Calculated properties

Formula & Symmetry & experimental value & Theory & Calculated band gap [eV] \\
\hline
Zn2InGaO5 & P63/mmc & band gap = 3.23 eV (powder, optical gap) & hybrid DFT (HSE06) & 3.07 \\